Calculated properties

rSCAN gives ScAgTe2 (space group P-421m) a calculated energy band gap of 0.6 eV.
PET-MAD-S 1.6 (machine-learned potential) gives InGa2Al2P5 (space group Imm2) an enthalpy of formation of -0.6 eV per atom.
r2SCAN meta-GGA predicts that NaScIn2Cl6 (space group R3) (remark: without LO-TO splitting) has a highest Γ-point phonon frequency of 292 cm^-1.
LAK predicts that RbCdYBr3Cl3 (space group P1) (remark: doubtful: it includes the strain energy of another functional's geometry) has a ΔE_mix vs. P312 RbCdYBr6 and P312 RbCdYCl6 of -2.356 meV/atom.
MACE-MPA-0 (machine-learned potential) predicts that Ni9Cu2Ag (space group C2/m) has a polycrystalline shear modulus in the Voigt-Reuss-Hill approximation of 73.77 GPa, a Hill-averaged Young's modulus of 194.9 GPa, a maximum zone-centre phonon frequency ω_max of the modelled cell of 274.0 cm^-1, a ΔE_mix vs. R-3m Ni3Cu and R-3m Ni3Ag of 4.293 meV/atom, a VRH Poisson's ratio of 0.321 and a vL (polycrystal) of 5.569 km/s.
DFT (PBEsol) gives CdHg2Te2Se (space group Cmc21) a polycrystalline shear modulus in the Voigt-Reuss-Hill approximation of 13.68 GPa, a Hill-averaged Young's modulus of 37.20 GPa, a maximum zone-centre phonon frequency ω_max of the modelled cell of 181.2 cm^-1, a VRH Poisson's ratio of 0.360, a vL (polycrystal) of 2.936 km/s and a speed of sound (shear waves, polycrystal) of 1.373 km/s.
DFT (PBEsol) gives Pd2AuIn4 (space group C2/m) (+3% shear deformation between [010] and [001]) (remark: doubtful: the k-mesh, or the interpolation on it, may be too coarse; without LO-TO splitting) a highest Γ-point phonon frequency of 171 cm^-1.
DFT (PBEsol) gives InPSSe3 (space group P1) a mean atomic volume of 26 Å³/atom.
RPA@r2SCAN gives platinum (space group Cmcm) (remark: doubtful: it includes the strain energy of another functional's geometry) a ΔE vs. FCC of 72.30 meV/atom.
WC predicts that Co2NiRu5 (space group I4/mmm) has a magnetic moment of 0.2 Bohr magnetons per atom.
r2SCAN meta-GGA gives BeZnSe2 (space group R-3m) a min. optical phonon freq. at Γ (imag. as negative) of -133.2 cm^-1.
SevenNet-0 (machine-learned potential) predicts that Y4GaN5 (space group Immm) (fixed Sc4GaN5 cell) (remark: without LO-TO splitting) has a highest Γ-point phonon frequency of 724 cm^-1.
DFT (PBEsol) predicts that Mg2Pt4Zn2B (space group I4/mmm) has an enthalpy of formation of -0.6 eV per atom.
SOGGA11-X predicts that Be3CdS3Se (space group R3m) has a calculated energy band gap of 3.7 eV.
r2SCAN meta-GGA gives BaCaZn2Ag2 (space group P-3m1) (remark: doubtful) a c-axis unscreened plasma energy of 2.334 eV and a product of resistivity and electron mean free path along the c direction of 38.77 10⁻¹⁶ Ω m².
BEEF-vdW predicts that TaAu3 (space group P4/mmm) has a density of states within about 0.2 eV of the Fermi energy of 0.592 states/eV per atom and a ⟨vF⟩ of 5.911 10⁵ m/s.
SOGGA11 predicts that tungsten triselenide (space group Pm-3m) (biaxially strained by +1.6% in the (001) plane) (remark: doubtful) has a strain energy of 7.640 meV/atom.
r2SCAN+D3(BJ)-ATM gives Ti2Ge5C7 (space group R3m) (+1.2% biaxial strain in the (0001) plane) a mean atomic volume of 12 Å³/atom.
HSE12s predicts that MgLaScPt2 (space group F222) has a calculated energy band gap of 0.0 eV.
r2SCAN+SOC predicts that ZrAuZn4 (space group P6/mmm) has a mean atomic volume of 16 Å³/atom.
r2SCAN+SOC gives rock-salt HfN (space group Fm-3m) a density of states within about 0.2 eV of the Fermi energy of 0.290 states/eV per atom, a ⟨vF⟩ of 11.05 10⁵ m/s, a direction-averaged Drude plasma frequency of 9.203 eV and a direction-averaged ρλ of 6.769 10⁻¹⁶ Ω m². Experimentally, HfN (Fm-3m) has a plasma energy of 7.3 eV (film, 295 K, Drude-Lorentz fit to published optical spectra).
DFT-LDA gives Bi2As2STe5 (space group R3m) a calculated energy band gap of 0.3 eV.
SOGGA gives Sr3Se2Te (space group P-3m1) a bulk modulus of 42 GPa.
DFT (PBEsol) predicts that CsKO (space group R3m) has an a of 4.105 Å, a ρ of 3.426 g/cm3 and an average nearest-neighbour interatomic distance of 2.687 Å.